Simulation summary

| Compound | Symmetry | Case | experiment | Functional | Remark | Result |
|---|---|---|---|---|---|---|
| BaMn2O3 | Immm | - | volume = 14.23 Å³/atom (diffraction) | r2SCAN+U, at 300 K with vibrations | - | atomic volume at 300 K with phonon contributions (r2SCAN+U) 14.40 Å3/atom |
| Mo2Tc2C | R-3m | - | - | r²SCAN | - | net magnetic moment μ 0.00 Bohr magnetons per atom |
| Ra4Hg2SnBi | P4/mmm | - | - | anisotropic Eliashberg theory in r2SCAN | - | Tc within anisotropic Migdal-Eliashberg theory at the r2SCAN level 0.3 K |
| KV4O9 | P4/n | temperature: 300 | - | Boltzmann equation in PET-OMat, on a structure that the potential relaxed and DFT didn't | - | average κL at 300 K (MLIP, BTE) 1.62 W/(m·K); maximum directional lattice thermal conductivity κ_lat at T = 300 K (BTE with MLIP force constants) 2.19 W/(m·K); lowest directional lattice thermal conductivity at 300 K from the Boltzmann transport equation with a machine-learning interatomic potential 0.49 W/(m·K); ratio of κL along the most conductive direction to that along the least conductive at 300 K (Boltzmann transport, ML interatomic potential) 4.47; average lattice thermal conductivity without isotope scattering at 300 K from the Boltzmann transport equation with a machine-learned interatomic potential 1.63 W/(m·K); mean frequency-normalised phonon linewidth at 300 K from MLIP-based Boltzmann transport 3.29 % |
| CaPdO3 | Cmcm | start: r²SCAN, carriers: electrons | - | G₀W₀@r2SCAN, with spin-orbit coupling where it matters, averaged at 300 K, over all directions | - | ⟨me*⟩ (G₀W₀) 1.65 mₑ |
| MgFeGe | P4/nmm | - | - | r²SCAN | - | bulk modulus 87 GPa |
| SrHg3Ti4O12 | R-3 | - | - | r²SCAN | - | mean atomic volume 11.6 Å3/atom |
| CuAu-ordered CuAlSe2 | - | carriers: electrons | - | PBEsol, with HSE06's band energies | - | mobility of electrons along the most favourable axis, calculated with full matrix elements 1100 cm²/Vs; electron mobility perpendicular to the c axis in a tetragonal, trigonal or hexagonal crystal 1100 cm²/Vs; mobility of electrons along the unique axis c of a uniaxial crystal 1100 cm²/Vs; electron mobility weighted by the density-of-states effective mass to the power 3/2 82 cm²/Vs; τm (electrons) 120 fs; absolute value of the Seebeck coefficient S at n = 10¹⁸ cm⁻³ (n-type, same model) 230 uV/K |
| Ag2PdO3 | Cm | (010) surface | - | r²SCAN | may be polar | surface energy σ 0.75 J m-2 |
| Y2AlTeSeBr5 | C2 | - | - | r²SCAN | - | formation energy per atom -1.77 eV per atom |
| Au3SbS3 | R3c | temperature: 600, bands: hse06, carriers: electrons, doping: 19 | - | derived from AMSET without the carriers' screening of phonons (r2SCAN's bands fitted to HSE06's, with spin-orbit coupling), and from the phonons' Boltzmann equation (r2SCAN+rVV10) | - | ZT_max (n-type, T = 600 K, κph scaled from 300 K) 1.83 |
| Mo6B5 | Amm2 | - | - | PBEsol | - | calculated density 8.78 g/cm^3; energy above the lowest-energy combination of other phases 59 meV atom⁻¹; electronic density of states at the Fermi level N(EF) 0.56 per eV per atom |